When PtPdSi₂ (space group P2₁/m, No. 11) is calculated with r2SCAN, the V/N is 15.0 Å³ per atom.

We ran r2SCAN on A15 Zr₃Au ((111)-plane biaxial strain: +1.5%) and found that its V/N is 21.2 Å³ per atom. Experiment gives unstrained Zr3Au (Pm-3n) a volume of 20.64 Å³/atom (diffraction).

We ran HSE06 on NaHoO₂ (space group R-3m, No. 166) and found that its V/N is 13.8 Å³ per atom.

We ran PBEsol on AgCuF₆ (space group P312, No. 149) and found that its V/N is 12.0 Å³ per atom.